{"compound": "BeZn3S4", "space_group": "P-43m", "method": "DFT (r2SCAN)", "atomic volume [Å^3/atom]": 18.2}
{"compound": "SrCaAuSb", "space_group": "#216", "method": "N12-SX", "atomic volume [Å^3/atom]": 28.5}
{"compound": "NiCu2Al", "space_group": "#216", "method": "r2SCAN+rVV10", "atomic volume [Å^3/atom]": 11.5}
{"compound": "PtO2", "space_group": "P63mc", "method": "r2SCAN+rVV10", "atomic volume [Å^3/atom]": 11.6}
{"compound": "InBP2", "space_group": "R3m", "method": "DFT (r2SCAN)", "atomic volume [Å^3/atom]": 18.3}
{"compound": "CdPtSn", "space_group": "#216", "method": "WC", "atomic volume [Å^3/atom]": 21.7}
{"compound": "HfPt3S6Se2", "space_group": "#156", "method": "optPBE-vdW", "atomic volume [Å^3/atom]": 21.5}
{"compound": "chalcopyrite AgAlS2", "space_group": "#122", "system": "+1.2% (110) biaxial strain", "method": "hybrid DFT (HSE06)", "atomic volume [Å^3/atom]": 21.6, "observed": "unstrained AgAlS2 (I-42d): volume 20.80 Å³/atom (diffraction)"}